| compound | space group | system | method | remark | result | experiment |
|---|---|---|---|---|---|---|
| rhombohedral intermetallic NiAgCu2 | R3m, rhombohedral | - | MACE-MPA-0 (machine-learned potential) | - | formation energy from the elements 0.15 eV per atom | - |
| monoclinic Ca4Sn2S3O5 | Pm, monoclinic | - | r2SCAN | - | formation energy from the elements -2.20 eV per atom | - |
| monoclinic Al7PAs6 | Cm, monoclinic | germanium at the arsenic position (Ge_As) (site 6 of 6), 1-in-18 replacement | SevenNet-l3i5+D3(BJ) (machine-learned potential) | - | substitution energy E_sub 1.32 eV | - |
| Ru3Ga2Al | - | (010) film, about 13 Å thick ({110} on the underlying cubic axes) | HSE06 | - | calculated band gap 0.00 eV | - |
| hexagonal scandium tin silicide (Sc6Sn2Si) | P-62m, hexagonal | (10-10) surface plane, 13.3 Å thick film | r2SCAN | - | γ_surf 1.37 J/m^2 | - |
| orthorhombic intermetallic Sc2NiIn2Sn4(100) surface | Cmmm, orthorhombic | 8.5 Å thick film | PBEsol | - | work function φ 4.23 eV | - |
| tetragonal intermetallic Sr2Pt4Ga3Sn | P-4m2, tetragonal | neutral platinum vacancy (V_Pt) (site 1 of 3), 30-atom supercell | PBEsol | - | density of electronic states g(E) within roughly 0.4 eV on either side of the Fermi level 0.451 states/eV per atom | - |
| TiCuAl5 | R3m | Sn substituting for Al (site 4 of 5), 1 in 20 | r²SCAN+D3(BJ)-ATM | - | density of electronic states g(E) within roughly 0.4 eV on either side of the Fermi level 0.552 states/eV per atom | - |
| Cd4HgS2Se3 | R3m | (11-20) surface, 8.5 Å film | TASK | - | calculated band gap 2.24 eV | - |
| Au2InSn3 | P-6m2 | Sb substituting for Sn (site 4 of 4), 1 in 18 | rMS-RPBEl | doubtful: it includes the strain energy of another functional's geometry | substitution energy E_sub 0.20 eV | - |
| monoclinic Ge2ZrF8 | C2/m, monoclinic | - | HSE06 | - | calculated largest gap near EF 5.648 eV; calculated E_LUMO − E_HOMO 5.648 eV | - |
| orthorhombic intermetallic ZrRuCoAl | Imm2, orthorhombic | - | HSE06 | - | atomic volume 14.4 A^3/atom | - |
| orthorhombic intermetallic PdAl3 | Pnma, orthorhombic | germanium at the aluminum position (Ge_Al) (9-fold site), 1-in-24 replacement | r2SCAN | - | lattice parameter along the a axis 6.626 angstrom; length of lattice vector b 7.825 angstrom; cell length c 5.016 angstrom; mean dopant–neighbour distance over the 9 closest atoms 2.785 angstrom; relative change in volume per atom 0.275 % | - |
| hexagonal YGaO3 | P63cm | Ta substituting for Ga, 1 in 6 | r²SCANh | - | calculated largest gap near EF 2.104 eV; calculated E_LUMO − E_HOMO 2.052 eV | - |
| orthorhombic calcium cadmium arsenide (Ca2CdAs2) | Cmc2_1, orthorhombic | neutral arsenic vacancy (V_As) (8-fold site), 30-atom supercell | rev-vdW-DF2 | doubtful: the moment doesn't fit the electron count, so bands are partly filled on this k-mesh | calculated largest gap near EF 0.648 eV; calculated E_LUMO − E_HOMO 0.000 eV | undoped Ca2CdAs2 (Cmc21): band gap = 1.0 eV (UV/vis absorption) |
| tetragonal Ti2RuRhCo2Al2 | P-4m2, tetragonal | - | r2SCAN | - | total magnetic moment per atom 0.12 μ_B/atom | - |
| orthorhombic intermetallic Sc6NiZn5 | Cmmm, orthorhombic | neutral zinc on the scandium site (Zn_Sc) (next to 1 Ni, 6 Sc and 7 Zn), 36-atom supercell | HSE06 | - | density of electronic states g(E) within roughly 0.4 eV on either side of the Fermi level 0.494 states/eV per atom | - |
| orthorhombic tantalum tungsten silicide (TaWSi) | Ima2, orthorhombic | (010) surface plane, 12.0 Å thick film | PBEsol | - | γ_surf 3.25 J/m^2 | - |
| monoclinic ordered Ga0.5Al0.5Cl2 | P2_1/c, monoclinic | sulfur at the chlorine position (S_Cl) (site 2 of 4), 1-in-16 replacement | SCAN+rVV10 | - | total spin moment ms of the cell 1 μ_B; largest local spin magnetic moment μ_spin 0.356 μ_B | - |
| intermetallic Pd3AuSn | - | (001) surface slab, ~9 Å thick, indexed on the ordered crystal's axes, outermost Sn replaced by In | PBEsol | - | calculated band gap 0.00 eV | - |
| intermetallic Cr4Al | - | (110) surface slab, t_film ≈ 9 Å, surface ∥ parent {310}_cubic, outermost Cr → Mn | r2SCAN | doubtful | density of electronic states g(E) within roughly 0.2 eV on either side of the Fermi level 0.551 states/eV per atom; spin polarization ratio near the Fermi energy 5.16 %; largest local spin magnetic moment μ_spin 3.676 μ_B | - |
| monoclinic sodium cadmium germanide (Na6CdGe2) | C2/m, monoclinic | (010) surface plane, 5.2 Å thick film | PBEsol | - | γ_surf 0.33 J/m^2 | - |
| Ba2ZnReO6 | Fm-3m | Pb substituting for Ba, 1 in 8 | HSEsol | - | calculated largest gap near EF 1.764 eV; calculated E_LUMO − E_HOMO 0.670 eV; total spin moment ms of the cell 4 μ_B; largest local spin magnetic moment μ_spin 0.771 μ_B | - |
| rhombohedral titanium gallium carbide (Ti2GaC) | R-3m, rhombohedral | (11-20) surface plane, 6.1 Å thick film | PET-MAD-S 1.6 (machine-learned potential) | - | γ_surf 2.60 J/m^2 | - |